Calculated properties

GGA-PBE gives CoCu (P4/mmm) a net magnetization of 0.87 μB per atom.
bond-order (force field) gives the (110) surface of zinc-blende CdSe (F-43m) (6.6 Å film) a surface energy of 0.75 J/m^2.
GGA-PBE gives the (100) As1 Ba1 Fe2 P1 surface (I4mm) (3.8 Å film) (remark: doubtful: so small a gap may close between the k-points) a calculated energy gap of 0.04 eV.
r²SCAN gives a neutral O monovacancy (site 1 of 4) in ordered Hf0.25Zr0.25Ti0.5O2 (P2) (24-atom cell, from the pure elements) a formation enthalpy of 6.33 eV.
r²SCAN gives a neutral Si monovacancy in hR3-calcium disilicide (under -1.2% of biaxial strain in the (0001) plane, 48-atom cell) a DOS within ~0.4 eV of EF of 0.233 states/eV per atom.
DFT-LDA predicts that the (100) surface of TaSiAs (P4/nmm) (8.8 Å film) (remark: doubtful: it includes the strain energy of another functional's geometry) has a surface energy of 2.21 J/m^2.
PBE+D3(BJ) gives AlGaZnO4 (Imma) a calculated energy gap of 3.36 eV.
DFT-LDA gives Ga1 In2 N6 Sc3 (P3m1) a heat of formation of -1.22 eV/atom.
HSE06@PBE gives ordered Cd0.5Zn0.5Se (R3m) a calculated energy gap of 1.60 eV. In experiments on Cd0.5Zn0.5Se (alloy, F-43m), the band gap is 2.1 eV (experimental value quoted from Adachi's 2009 compilation).
GGA-PBEsol predicts that Os1 Pt4 (R-3m) has a heat of formation of 0.03 eV/atom.
PW91 predicts that N substituting for O (site 4 of 4) in Mg3ZnO4 (Pmm2) (1 in 16) (remark: doubtful: the moment doesn't fit the electron count, so bands are partly filled on this k-mesh) has a net spin magnetization integrated over the cell of 0.732 μB and a maximum spin magnetic moment on a single atom of 0.299 μB.
GGA-PBEsol gives a neutral native N interstitial in rock-salt hafnium mononitride (32-atom cell, Hf-rich) (remark: doubtful) a formation enthalpy of 6.73 eV.
WC gives Ga-site Ge in a sheet of ordered In0.5Ga0.5Se0.5Te0.5 (1 in 9) (remark: doubtful) a net spin magnetization integrated over the cell of 0.500 μB and a maximum spin magnetic moment on a single atom of 0.095 μB.
GGA-PBEsol predicts that In4 N1 P3 (P-43m) has a cell volume per atom of 22.6 Å3/atom.
GGA-PBE gives Mo2 Ta1 W1 (Fm-3m) a DOS within ~0.2 eV of EF of 0.454 states/eV per atom and an average Fermi velocity of 7.344 10⁵ m/s.
GGA-PBEsol gives Al2 In2 N3 P1 (Pmm2) a DOS within ~0.4 eV of EF of 0.076 states/eV per atom.